| crystal | space group | system | measured | theory | remark | result |
|---|---|---|---|---|---|---|
| Si7Ge5 | Cm | - | - | PET-OMAD-S (machine-learned potential) | - | min. optical phonon freq. at Γ (imag. as negative) 57.03 1/cm |
| Zr6IrSb2 | P-62m, #189 | - | - | DFT-PBEsol | - | cell volume per atom 21 Å³/atom |
| ZrIr8 | I4/mmm, #139 | - | - | PET-OMat-S (machine-learned potential) | - | cell volume per atom 15 Å³/atom |
| Ni4V2Ge5 | Ibam | +2% uniaxial strain along [100] | - | PET-MAD-S 1.6 (machine-learned potential) | - | cell volume per atom 14 Å³/atom |
| ZrPtNi3Pd | R3m, #160 | - | - | DFT-r2SCAN | - | cell length a 4.813 Å; lattice constant c 12.17 Å; mass per unit volume 11.60 g/cc; mean nearest-neighbour distance 2.542 Å |
| LaOsAl4 | Pmma, #51 | (010) biaxial strain, ε∥ = +2.4%, ε⊥ = 0 | - | DFT-r2SCAN | - | calculated band-gap energy 0.0 eV |
| HfZr2NbTe8 | P2/m, #10 | - | - | TM | doubtful: it includes the strain energy of another functional's geometry | heat of formation -0.8 eV per atom |
| V3RhPt4 | Amm2, #38 | - | - | vdW-DF-cx | - | DOS within ~0.2 eV of EF 1.041 states/eV per atom |
| scheelite-type zirconium germanate | - | biaxially strained by -0.5% in the (001) plane | unstrained ZrGeO4 (I41/a): volume = 10.41 Å³/atom (diffraction) | rigid-ion Morse (force field) | - | cell volume per atom 10 Å³/atom |
| ScAg5As | P4/mmm, #123 | biaxially strained by -1% in the (001) plane | - | r2SCAN+SOC | - | calculated band-gap energy 0.0 eV |
| Mg3Pd4Al2 | P-3m1, #164 | - | - | DFT-HSE06 | - | calculated band-gap energy 0.0 eV |
| V6WFe | Amm2, #38 | - | - | HISS | - | cell volume per atom 13 Å³/atom |
| ZnTi4In5 | P4/mmm, #123 | - | - | DFT-HSE06 | - | calculated band-gap energy 0.0 eV |
| perovskite KYbF3 | - | - | - | DFT-PBEsol | doubtful: two programs disagree under PBEsol | heat of formation -3.7 eV per atom |
| BaCa2Sn | Cmcm | +1.6% biaxial strain in the (001) plane | - | AM05 | - | cell volume per atom 39 Å³/atom |
| Ta5Au | C2/m, #12 | - | - | PET-MAD-S 1.6 (machine-learned potential) | - | G_Hill 44.41 GPa; Young's modulus (Voigt–Reuss–Hill average) 122.4 GPa; ν_VRH 0.378; longitudinal acoustic velocity (polycrystalline average) 3.636 km/s; shear sound speed (polycrystalline) 1.612 km/s; θD^el 207.3 K |
| PdPtSi2 | P4mm, #99 | uniaxial strain ∥ [100]: +1% | - | SOGGA | - | DOS within ~0.2 eV of EF 0.186 states/eV per atom; mean Fermi velocity ⟨vF⟩ 7.357 10⁵ m/s; energy relative to the unstrained structure 0.458 meV atom⁻¹; longitudinal stress in uniaxial tension (+) or compression (−) 1.005 GPa |
| Ru2CoNiAl4 | P4/mmm, #123 | P4/mmm-ordered, unlike-pair fraction 33% | - | DFT-PBEsol | - | DOS within ~0.4 eV of EF 0.545 states/eV per atom; energy measured from that of the P4/mmm ordering with an unlike-pair fraction of 100% 30.04 meV atom⁻¹ |
| Mo3VS8 | P-6m2, #187 | biaxially strained by +0.75% in the (0001) plane | - | vdW-DF2 | - | magnetic moment per atom 0.1 μB per atom |
| Zr12Cu3Ni | I4/mmm | - | - | DFT-PBEsol | - | c33 147.0 GPa; c44 61.02 GPa; ν_VRH 0.328; longitudinal acoustic velocity (polycrystalline average) 4.906 km/s; shear sound speed (polycrystalline) 2.482 km/s; θD^el 308.4 K |
| Cr3Co | Pm-3n, #223 | uniaxial strain ∥ [001]: +1.6% | - | DFT-PBEsol | - | energy relative to the unstrained structure 3.503 meV atom⁻¹; longitudinal stress in uniaxial tension (+) or compression (−) 6.565 GPa |
| Nb8Cr | I4/mmm | - | - | DFT-HSE06 | - | DOS within ~0.2 eV of EF 1.078 states/eV per atom |
| NbS2H | R3m | - | - | rVV10 | - | effective mass of electrons 0.75 m_0 |
| In2Al3PAs4 | Imm2, #44 | biaxially strained by +3% in the (001) plane | - | WC | - | energy relative to the unstrained structure 12.37 meV atom⁻¹; ⟨σ∥⟩ (tension positive) 2.586 GPa |
| strontium pyroniobate | Cmc2_1, #36 | uniaxial strain ∥ [100]: -2% | - | SevenNet-0 (machine-learned potential) | - | energy relative to the unstrained structure 3.080 meV atom⁻¹; longitudinal stress in uniaxial tension (+) or compression (−) -3.182 GPa |
| Ca3ZnO | Pm-3m, #221 | biaxially strained by -1% in the (110) plane | - | MACE-MPA-0 (machine-learned potential) | - | energy relative to the unstrained structure 1.416 meV atom⁻¹; ⟨σ∥⟩ (tension positive) -0.997 GPa |
| Ba2SrFe3O9 | P-3m1, #164 | sheared by +0.75% between the [11-20] and [1-100] axes | - | DFT-r2SCAN | - | magnetic moment per atom 0.8 μB per atom |
| MgVI4 | P2/m | - | - | HSE06+D3(BJ) | - | magnetic moment per atom 0.5 μB per atom |
| Y3AlTe6 | R-3, #148 | pressurized to 2 GPa | - | DFT-HSE06 | - | calculated minimum vertical band gap 1.667 eV |
| RbAg2AuS2 | C2/c, #15 | - | - | DFT-PBEsol | - | calculated band-gap energy 1.5 eV |
| antiperovskite FeCo3N | - | uniaxial strain ∥ [110]: -1.2% | - | PET-OMat-S (machine-learned potential) | - | energy relative to the unstrained structure 1.009 meV atom⁻¹; longitudinal stress in uniaxial tension (+) or compression (−) -2.513 GPa |
| Pb2FeH6 | Fm-3m, #225 | - | - | DFT (LDA) | - | effective mass of electrons 0.43 m_0 |